## tetragonal LiBeAs(100) (P4/nmm), 7.5 Å slab
HSE06@PBE results
ionization energy: 4.45 eV

## beta-Ge3N4 (P63/m), (0001) surface, 6.2 Å film
HSE06@PBE results
ionization energy: 7.06 eV

## monoclinic Bi₂InSbTe₆ (Cm), sheet, 2 ML
PBE+D3(BJ) results
remark: doubtful
ionization energy: 4.82 eV

## α-SnSe (Pnma), sheet, 3 ML
rVV10 results
ionization energy: 4.57 eV
measured: SnSe (orthorhombic (GeS-type, Pnma)): ionisation energy = 4.92 eV ((100) face, XPS secondary cut-off)